DFT results

formula	space group	case	functional	remark	result	measured
chalcopyrite MgSiAs2	I-42d	Cl substituting for As, 3.12% Cl	HSE06+SOC	doubtful: the cell's symmetry or starting geometry may have kept it from a lower structure	computed widest band gap in the vicinity of the Fermi level 0.878 eV; computed ε(lowest unoccupied) − ε(highest occupied) 0.878 eV; total spin magnetic moment of the cell 1.997 Bohr magnetons; maximum local spin moment 0.235 Bohr magnetons	undoped MgSiAs2 (I-42d): band gap 1.83 eV
BaY2O4	#227	-	AM05	-	computed widest band gap in the vicinity of the Fermi level 3.423 eV; computed ε(lowest unoccupied) − ε(highest occupied) 3.423 eV	-
Al4CN2O	I-42m	neutral C-on-N antisite, 40-atom cell	DFT-HSE06	-	computed widest band gap in the vicinity of the Fermi level 1.689 eV; computed ε(lowest unoccupied) − ε(highest occupied) 1.155 eV; total spin magnetic moment of the cell 1 Bohr magnetons; maximum local spin moment 0.365 Bohr magnetons	-
Rb2CdSe2O6	#166	substitutional S on the Se site (S_Se), 1 in 6	DFT-r2SCAN	-	computed widest band gap in the vicinity of the Fermi level 3.982 eV; computed ε(lowest unoccupied) − ε(highest occupied) 3.982 eV	undoped Rb2CdSe2O6 (R-3m): band gap 4.75 eV (powder, UV-vis diffuse reflectance)
ZnSiO3	#72	substitutional Sn on the Si site (Sn_Si), 8.33% Sn	DFT-HSE06	-	computed widest band gap in the vicinity of the Fermi level 4.900 eV; computed ε(lowest unoccupied) − ε(highest occupied) 4.900 eV	-
K2P3	#69	neutral P vacancy (V_P) (4-fold site), 30-atom cell	PBE0	-	computed widest band gap in the vicinity of the Fermi level 1.411 eV; computed ε(lowest unoccupied) − ε(highest occupied) 1.411 eV; total spin magnetic moment of the cell 1 Bohr magnetons; maximum local spin moment 0.138 Bohr magnetons	-
Mg3Cd3S5Se	#6	-	r2SCAN+rVV10	-	computed widest band gap in the vicinity of the Fermi level 2.038 eV; computed ε(lowest unoccupied) − ε(highest occupied) 2.038 eV	-
Ge5Si11	#156	-	DFT-HSE06	-	computed widest band gap in the vicinity of the Fermi level 0.885 eV; computed ε(lowest unoccupied) − ε(highest occupied) 0.885 eV	-
CdI3	#5	-	DFT-HSE06	doubtful: it relaxed to a cell whose proportions differ from the given one's by over 8%	computed widest band gap in the vicinity of the Fermi level 3.008 eV; computed ε(lowest unoccupied) − ε(highest occupied) 3.008 eV	-
CuHg2BSe4	#82	substitutional Zn on the Cu site (Zn_Cu), 1 in 5	DFT-HSE06	-	computed widest band gap in the vicinity of the Fermi level 0.673 eV; computed ε(lowest unoccupied) − ε(highest occupied) 0.000 eV	-
AcOH	#166	-	mTASK	-	computed widest band gap in the vicinity of the Fermi level 6.064 eV; computed ε(lowest unoccupied) − ε(highest occupied) 6.064 eV	-
YInSe3	#161	neutral Se vacancy (V_Se), 30-atom cell	DFT-HSE06	-	computed widest band gap in the vicinity of the Fermi level 1.613 eV; computed ε(lowest unoccupied) − ε(highest occupied) 1.613 eV	-
BeZn3S2Se2	Cmm2	-	r2SCAN+D4	-	computed widest band gap in the vicinity of the Fermi level 2.748 eV; computed ε(lowest unoccupied) − ε(highest occupied) 2.748 eV	-
In7GaSe4S4	#1	substitutional Br on the Se site (Br_Se) (site 1 of 4), 1 in 8	r2SCAN+D4	doubtful: the moment doesn't fit the electron count, so bands are partly filled on this k-mesh	computed widest band gap in the vicinity of the Fermi level 0.640 eV; computed ε(lowest unoccupied) − ε(highest occupied) 0.000 eV	-
NaSrRhF6	#149	substitutional La on the Sr site (La_Sr), 16.7% La	DFT-PBEsol	-	computed widest band gap in the vicinity of the Fermi level 1.713 eV; computed ε(lowest unoccupied) − ε(highest occupied) 0.000 eV	-
Rb2NaMnH6	#164	-	r2SCAN+rVV10	-	computed widest band gap in the vicinity of the Fermi level 1.169 eV; computed ε(lowest unoccupied) − ε(highest occupied) 0.616 eV	-